{"compound": "VO2", "system": "(100) thin film, about 11 Å thick", "method": "DFT-LDA", "work function [eV]": 6.03}
{"compound": "SrCaTiRuO6", "space_group": "Pmmm, orthorhombic", "method": "DFT (PBE)", "volume [Å³ per atom]": 12.0}
{"compound": "In3Ga3Al4Sb10", "space_group": "Pm, monoclinic", "method": "PET-OMAD-S (machine-learned potential)", "bulk modulus [GPa]": 47}
{"compound": "Ag", "system": "(001) film, about 12 Å thick, with Pt for the outermost Ag", "method": "DFT-LDA", "mean distance to the nearest neighbour [Å]": 2.788, "height between the outermost atoms [Å]": 9.815, "distance from a replaced site to the nearest atom of the rest of the film [Å]": 2.769}
{"compound": "CoAlO3 (10-11) surface", "space_group": "R-3, rhombohedral", "system": "7.9 Å film", "method": "DFT (PBE)", "remark": "doubtful: it includes the strain energy of another functional's geometry", "surface energy [J/m²]": 2.32}
{"compound": "Ba2Ag2CS", "space_group": "P-6m2, hexagonal", "method": "DFT (PBEsol)", "lattice constant a [Å]": 4.264, "lattice constant c [Å]": 8.815}
{"compound": "Zr2GeSiO8", "space_group": "I-4, tetragonal", "method": "MACE-MPA-0 (machine-learned potential)", "formation energy [eV per atom]": -2.94}
{"compound": "O1-NiO2", "method": "PBE+D2", "formation energy [eV per atom]": -0.64}
{"compound": "rock-salt CaTe (110) surface", "system": "11.1 Å film", "observed": "CaTe (Fm-3m): electron affinity = 3.53 eV (temperature dependence of conductivity and thermionic emission)", "method": "DFT (PBEsol)", "electron affinity [eV]": 2.96}
{"compound": "B31 NiSi (100) surface", "system": "10.2 Å film", "method": "LDA (VWN)", "remark": "doubtful: it includes the strain energy of another functional's geometry", "surface energy [J/m²]": 2.59}
{"compound": "NiFe", "space_group": "Cccm", "system": "(001) surface, 8.7 Å film", "method": "EAM (force field)", "surface energy [J/m²]": 1.83}
{"compound": "BaRu2P2", "space_group": "I4/mmm, tetragonal", "system": "neutral B interstitial defect, 25-atom cell, from the pure elements", "method": "DFT (PBEsol)", "formation energy [eV]": 1.45}